DFT results

Q: What does MACE-MPA-0 (machine-learned potential) give for RuRhTe4 (P21/c)?
A: The atomic volume is 22.7 Å³ per atom.

Q: What does PBEsol give for TiTaPt2Al4 (Pmm2)?
A: The atomic volume is 15.3 Å³ per atom.

Q: What does PET-MAD-S 1.6 (machine-learned potential) give for Rh2IrS8 (P-1)?
A: The atomic volume is 16.6 Å³ per atom.

Task: estimate the PBEsol result for corundum-type Ga2O3.
Answer: atomic volume 9.7 Å³ per atom
Experiment gives Ga2O3 (C2/m) a volume of 10.44 Å³/atom (273 K, diffraction).